Computed values

At the PET-MAD-S 1.6 (machine-learned potential) level, Ba2Zn4Bi3P (C222, orthorhombic) (-1.5% biaxial strain parallel to (001)) (remark: doubtful: it relaxed to a cell whose proportions differ from the given one's by over 8%) shows a V/N of 25.9 Å³ per atom.

According to PET-OMAD-S+D3(BJ) (machine-learned potential), SiCl3 (R-3) (at 8 GPa) has a V/N of 19.9 Å³ per atom.

At the SevenNet-l3i5 (machine-learned potential) level, Cs2AgScBr6 (Fm-3m, cubic) shows a V/N of 34.8 Å³ per atom.

At the r2SCAN meta-GGA level, MoRu2Ni (P-6m2, hexagonal) (at 1.5 gigapascals) shows a V/N of 13.4 Å³ per atom.

At the LC-ωPBE+SOC level, La2YScO8 (Cm, monoclinic) shows a V/N of 13.5 Å³ per atom.

According to r2SCAN meta-GGA, PbTiAlSnO6 (Pm, monoclinic) has a V/N of 12.5 Å³ per atom.

At the DFT (PBEsol) level, RbCsPtF6 (P312, trigonal) shows a V/N of 22.3 Å³ per atom.

At the PET-OMAD-S (machine-learned potential) level, MgZn7SSe7 (P3m1) shows a V/N of 22.4 Å³ per atom.

According to r2SCAN+D3(BJ), CaAt2 (P-3m1, trigonal) has a V/N of 43.4 Å³ per atom.

At the EAM (force field) level, Zr4W (I4/m) shows a V/N of 21.3 Å³ per atom.

According to PET-MAD-S 1.6 (machine-learned potential), ScHfZn4 (P4/mmm, tetragonal) has a V/N of 16.6 Å³ per atom.

According to r2SCAN meta-GGA, Ti2Nb4Ni5Ru (I4mm, tetragonal) has a V/N of 14.1 Å³ per atom.

According to DFT (PBEsol), ZrGe2 (Fddd) has a V/N of 17.6 Å³ per atom. When ZrGe2 (Cmcm) is measured, the volume is 17.78 Å³/atom (diffraction).

According to HSE06 hybrid DFT, CeCuSi (P63/mmc) has a V/N of 21.0 Å³ per atom. When it is measured, the volume is 20.44 Å³/atom (diffraction).

According to SOGGA, Ba2RuAgC (P4/mmm, tetragonal) has a V/N of 25.1 Å³ per atom.

According to MACE-MPA-0 (machine-learned potential), Nb7Pt (I4/mmm) has a V/N of 17.8 Å³ per atom.

At the HSE06 hybrid DFT level, TaGe (P-6m2, hexagonal) shows a V/N of 16.7 Å³ per atom.

At the rev-vdW-DF2 level, Y2Au2In (Cmmm, orthorhombic) shows a V/N of 23.3 Å³ per atom.

According to HSE06 hybrid DFT, Ba2Rh (P63mc, hexagonal) has a V/N of 43.9 Å³ per atom.

At the HSE06 hybrid DFT level, CsIrSe2 (P63/mmc) shows a V/N of 25.2 Å³ per atom.

At the HSE06 hybrid DFT level, BeCd3Se4 (R3m) shows a V/N of 25.9 Å³ per atom.

At the AM05 level, In3BN3P (P3m1) shows a V/N of 14.7 Å³ per atom.

At the HSE06 hybrid DFT level, Hf4WCr (P4/mmm, tetragonal) shows a V/N of 20.4 Å³ per atom.

At the HSEsol level, In4HgSeTe2 (P2/m) shows a V/N of 27.1 Å³ per atom.